PdFe (Pm-3m, #221) | PBE (remark: not the ground state) | formation energy 0.0 eV/atom
beryllium (Be) (P6_3/mmc, #194) | PBEsol | volume 8 Å³/atom; vs experiment: volume 8.11 Å³/atom (diffraction)
Pb6S3SeTe2 (P2/m), -1.5% biaxial strain in the (001) plane | PET-OMat-S (machine-learned potential) | volume 30 Å³/atom
Ni3SO6 (R3, #146) | PET-OMat-S (machine-learned potential) | elastic constant C44 66.50 GPa | Poisson's ratio (Hill average) 0.280 | longitudinal speed of sound in a polycrystal 7.022 km/s | transverse speed of sound in a polycrystal 3.881 km/s | elastic Debye temperature 610.5 K
WMoN2 (P6_3/mmc, #194) | LDA (remark: doubtful: it includes the strain energy of another functional's geometry) | formation energy -0.9 eV/atom
Hf2TiO6 (P-3m1, #164) | PW91 | hole mass (harmonic mean over directions) 0.706 m_e
TiSnS (P3m1, #156) | MACE-MPA-0 (machine-learned potential) (remark: without LO-TO splitting) | highest zone-center phonon frequency 302 cm-1
Mg3ZnO4 (R-3m, #166), -2.25% isotropic strain within the (10-10) plane | r2SCAN+D3(BJ) | calculated band gap 4.3 eV
zinc-blende silicon carbide | MS2 (remark: doubtful: it includes the strain energy of another functional's geometry) | energy relative to the Cm structure -933.0 meV/atom
In3Sb (Pmm2, #25), -2.4% isotropic strain within the (100) plane | LDA | volume 25 Å³/atom
rock-salt zirconium carbide (Fm-3m, #225) | PBEsol | density of states within about 0.2 eV of the Fermi level 0.153 states/eV per atom | mean Fermi velocity 5.575 10⁵ m/s
ThRu2Ge2 (I4/mmm, #139) | PET-OMat-S (machine-learned potential) | lowest optical phonon at the zone centre (negative if imaginary) 81.55 cm⁻¹